mBJ predicts that lead tin selenide (Pb2SnSe3) (space group #164) has a calculated widest DOS gap near the Fermi level EF of 0.633 eV and a calculated gap between the highest occupied and lowest unoccupied levels of 0.633 eV. When Pb2SnSe3 (alloy, Fm-3m) is measured, the band gap is 0.1 eV (film, doped, 2 K, infrared Landau-level magneto-spectroscopy).

HSEsol predicts that zinc-blende AlAs (space group F-43m) has a calculated widest DOS gap near the Fermi level EF of 2.037 eV and a calculated gap between the highest occupied and lowest unoccupied levels of 2.037 eV. When it is measured, the band gap is 2.15 eV (zincblende, 300 K, indirect).

DFT (PBEsol) predicts that α-Rh2O3 has a calculated widest DOS gap near the Fermi level EF of 0.606 eV and a calculated gap between the highest occupied and lowest unoccupied levels of 0.606 eV. In experiments on it, the band gap is 1.4 eV (I).

PBE0 gives SnCs2Br2I4 (space group #139) a calculated widest DOS gap near the Fermi level EF of 2.348 eV and a calculated gap between the highest occupied and lowest unoccupied levels of 1.976 eV. When SnCs2Br2I4 (alloy, Fm-3m) is measured, the band gap is 1.4 eV (film, from diffuse reflectance spectra).

DFT (PBE) gives a neutral O interstitial in GaAl2P2As (space group Imm2) (30-atom cell) a calculated widest DOS gap near the Fermi level EF of 1.561 eV and a calculated gap between the highest occupied and lowest unoccupied levels of 1.561 eV.

rev-vdW-DF2 predicts that W2Mo2Se7Te (space group Pm) has a calculated widest DOS gap near the Fermi level EF of 0.848 eV and a calculated gap between the highest occupied and lowest unoccupied levels of 0.848 eV.

B3LYP gives a neutral yttrium vacancy defect (site 3 of 3) in yttrium scandium gallium nitride (Y3Sc2GaN6) (space group #156) (36-atom supercell) (remark: doubtful: the moment doesn't fit the electron count, so bands are partly filled on this k-mesh) a calculated widest DOS gap near the Fermi level EF of 1.570 eV, a calculated gap between the highest occupied and lowest unoccupied levels of 0.000 eV, a total magnetic moment per cell of 1.5 Bohr magnetons and a highest spin magnetic moment among all atomic sites of 0.267 Bohr magnetons.

HSE06@PBE predicts that cadmium mercury zinc sulfide (Cd2HgZn2S5) (space group #8) has a calculated widest DOS gap near the Fermi level EF of 1.552 eV and a calculated gap between the highest occupied and lowest unoccupied levels of 1.552 eV.

PBEsol+D3(BJ) predicts that antimony substituting for selenium in CdSeO3 (space group #62) (25% Sb substitution) has a calculated widest DOS gap near the Fermi level EF of 2.020 eV and a calculated gap between the highest occupied and lowest unoccupied levels of 0.148 eV.

HSE06@PBE predicts that nitrogen substituting for oxygen (next to 3 Al and 1 Ga) in beta-AlGaO3 (8.33% N substitution) has a calculated widest DOS gap near the Fermi level EF of 2.141 eV, a calculated gap between the highest occupied and lowest unoccupied levels of 1.764 eV, a total magnetic moment per cell of 1 Bohr magnetons and a highest spin magnetic moment among all atomic sites of 0.241 Bohr magnetons. As measured, AlGaO3 (alloy, R-3c) has a band gap of 6.45 eV (film, XPS energy-loss onset).

hybrid DFT (HSE06) gives platinum substituting for palladium in vacancy-ordered double perovskite PdCs2I6 (1 out of 4) a calculated widest DOS gap near the Fermi level EF of 0.489 eV and a calculated gap between the highest occupied and lowest unoccupied levels of 0.489 eV.

HSE06@PBE predicts that Al substituting for Ga (site 2 of 4) in Ga4TeSe3 (space group P3m1) (1 in 16) has a calculated widest DOS gap near the Fermi level EF of 1.108 eV and a calculated gap between the highest occupied and lowest unoccupied levels of 1.108 eV.

rev-vdW-DF2 gives aluminum substituting for molybdenum in tungsten molybdenum sulfide (WMoS4) (space group #59) (25% Al substitution) a calculated widest DOS gap near the Fermi level EF of 0.521 eV and a calculated gap between the highest occupied and lowest unoccupied levels of 0.000 eV. Measurements on undoped WMoS4 (alloy, P63/mmc) find a band gap of 1.4 eV (photoluminescence at ambient conditions).

PBE0 predicts that a neutral sulfur vacancy defect in rubidium lanthanum sulfide (RbLaS2) (space group #166) (28-atom supercell) has a calculated widest DOS gap near the Fermi level EF of 3.368 eV, a total magnetic moment per cell of 0.000 Bohr magnetons and a highest spin magnetic moment among all atomic sites of 0.001 Bohr magnetons. In experiments on RbLaS2 (R-3m), the band gap is 3.84 eV (doped, band edge in photoluminescence excitation).

hybrid DFT (HSE06) gives Se substituting for S in a sheet of MoSTe (1 in 12) a calculated widest DOS gap near the Fermi level EF of 1.580 eV and a calculated gap between the highest occupied and lowest unoccupied levels of 1.580 eV.

HSE03 predicts that β-Si3N4 has a calculated widest DOS gap near the Fermi level EF of 5.444 eV and a calculated gap between the highest occupied and lowest unoccupied levels of 5.444 eV. When Si3N4 (amorphous) is measured, the band gap is 5.0 eV (approximate value).

PBE+D3(BJ) gives Mg4CdZnO6 (space group P-3m1) a calculated widest DOS gap near the Fermi level EF of 2.277 eV and a calculated gap between the highest occupied and lowest unoccupied levels of 2.277 eV.

DFT (PBE) predicts that silicon substituting for aluminum in copper indium aluminum oxide (Cu2InAlO4) (space group #164) (1 out of 4) has a calculated widest DOS gap near the Fermi level EF of 0.549 eV and a calculated gap between the highest occupied and lowest unoccupied levels of 0.000 eV.

DFT (PBE) predicts that arsenic substituting for tellurium in Zn2SeTe (space group #115) (1 out of 8) has a calculated widest DOS gap near the Fermi level EF of 0.860 eV and a calculated gap between the highest occupied and lowest unoccupied levels of 0.000 eV. When undoped ZnSe0.5Te0.5 (alloy, F-43m) is measured, the band gap is 2.12 eV.

rSCAN predicts that CuPt-ordered Ga2PAs has a calculated widest DOS gap near the Fermi level EF of 1.193 eV and a calculated gap between the highest occupied and lowest unoccupied levels of 1.193 eV. Experiment gives Ga2PAs (alloy, F-43m) a band gap of 2.0 eV (300 K).

hybrid DFT (HSE06) predicts that nitrogen substituting for oxygen (6-fold site) in A-type Y2O3 (16.7% N substitution) has a calculated widest DOS gap near the Fermi level EF of 2.732 eV, a calculated gap between the highest occupied and lowest unoccupied levels of 1.265 eV, a total magnetic moment per cell of 1 Bohr magnetons and a highest spin magnetic moment among all atomic sites of 0.548 Bohr magnetons. Measurements on undoped Y2O3 (Ia-3) find a band gap of 5.8 eV.

HSEsol predicts that the neutral lithium interstitial in scandium gallium nitride (ScGa2N3) (space group #156) (48-atom supercell) has a calculated widest DOS gap near the Fermi level EF of 3.325 eV and a calculated gap between the highest occupied and lowest unoccupied levels of 0.000 eV.

HSE03 gives zinc manganese oxide (Zn2Mn3O8) (space group #186) a calculated widest DOS gap near the Fermi level EF of 2.425 eV, a calculated gap between the highest occupied and lowest unoccupied levels of 2.425 eV and a highest spin magnetic moment among all atomic sites of 2.969 Bohr magnetons.

DFT (r2SCAN) gives magnesium mercury sulfide (MgHgS2) (space group #160) (+1.5% biaxial epitaxial strain on (0001), i.e. {111} referred to the cubic parent cell) a calculated widest DOS gap near the Fermi level EF of 1.077 eV and a calculated gap between the highest occupied and lowest unoccupied levels of 1.077 eV.